[LDA] Rb2BrI (P4/mmm), on the lattice of Cs2BrI: C33 = 33.40 GPa, C44 = 4.75 GPa
[r²SCAN] Ru₄GeSi₃ (R3): C33 = 394.7 GPa, C44 = 97.29 GPa
[PBEsol] rutile HfO₂ (remark: doubtful): C33 = 473.6 GPa
[PBE] GeSi₃ (P3m1): C33 = 192.7 GPa, C44 = 46.91 GPa, Poisson's ratio (Voigt–Reuss–Hill average) = 0.209, Vickers hardness (empirical model) = 8.913 GPa, isotropic aggregate VP = 7.212 km/s, isotropic aggregate VS = 4.376 km/s
[PBEsol] K₂Sb₂TiS₆ (P-3): C33 = 51.15 GPa, C44 = 11.87 GPa
[PBEsol] LiCl (P63mc): C33 = 35.18 GPa, C44 = 8.16 GPa
[PBEsol] CsBa₂AsBr₂ (P-6m2): C33 = 42.24 GPa, C44 = 11.97 GPa
[AM05] Ba₂HfZrO₆ (P4/mmm): C33 = 321.4 GPa, C44 = 92.21 GPa, Poisson's ratio (Voigt–Reuss–Hill average) = 0.235, isotropic aggregate VP = 6.373 km/s, isotropic aggregate VS = 3.751 km/s, Debye temperature (elastic) = 506.7 K
[PBEsol] Pb₂SSe (R-3m): C33 = 81.17 GPa, C44 = 49.22 GPa, Poisson's ratio (Voigt–Reuss–Hill average) = 0.266, isotropic aggregate VP = 3.495 km/s, isotropic aggregate VS = 1.973 km/s, Debye temperature (elastic) = 217.7 K
[PBEsol] wurtzite SiGe (P63mc): C33 = 190.5 GPa, C44 = 45.00 GPa, Poisson's ratio (Voigt–Reuss–Hill average) = 0.216, Vickers hardness (empirical model) = 8.580 GPa, isotropic aggregate VP = 6.311 km/s, isotropic aggregate VS = 3.798 km/s
[PBE] wurtzite CuCl (P63mc): C33 = 79.18 GPa, C44 = 9.41 GPa, Poisson's ratio (Voigt–Reuss–Hill average) = 0.398, isotropic aggregate VP = 3.899 km/s, isotropic aggregate VS = 1.604 km/s, Debye temperature (elastic) = 199.2 K [observed: CuCl (sphalerite, F-43m): Debye temperature 240 K (300 K); CuCl (zincblende, F-43m): Poisson's ratio 0.396 (Hill average from single-crystal stiffnesses, ultrasonic pulse), longitudinal speed of sound 3.512 km/s (Hill average from single-crystal stiffnesses, ultrasonic pulse), transverse speed of sound 1.456 km/s (Hill average from single-crystal stiffnesses, ultrasonic pulse)]
[PBE] Ga₂AlNAs₂ (P3m1): C33 = 177.9 GPa, C44 = 37.42 GPa
[WC] Cu₂InAlO₄ (P-3m1): C33 = 444.7 GPa, C44 = 18.87 GPa, Poisson's ratio (Voigt–Reuss–Hill average) = 0.365, isotropic aggregate VP = 6.019 km/s, isotropic aggregate VS = 2.779 km/s, Debye temperature (elastic) = 408.4 K
[LDA] hexagonal ZnS: C33 = 164.7 GPa, C44 = 30.55 GPa, Poisson's ratio (Voigt–Reuss–Hill average) = 0.314, isotropic aggregate VP = 5.596 km/s, isotropic aggregate VS = 2.912 km/s, Debye temperature (elastic) = 365.4 K [observed: C33 140 GPa (single crystal, ultrasonic), C44 28.6 GPa, Poisson's ratio 0.31 (single crystal); ZnS (F-43m): transverse speed of sound 2.78 km/s (from the shear modulus and density); ZnS (phase not stated): Debye temperature 315 K (calorimetric, limit T to 0 K); ZnS (sphalerite, F-43m): longitudinal speed of sound 5.31 km/s (mean value for mineral)]
[r2SCAN+D3(BJ)] 1T-SnSSe: C33 = 28.35 GPa, C44 = 9.32 GPa
[PBEsol] K₂Ca₂AsSb (P4mm): C33 = 35.11 GPa, C44 = 6.55 GPa, Poisson's ratio (Voigt–Reuss–Hill average) = 0.289, isotropic aggregate VP = 3.557 km/s, isotropic aggregate VS = 1.936 km/s, Debye temperature (elastic) = 196.2 K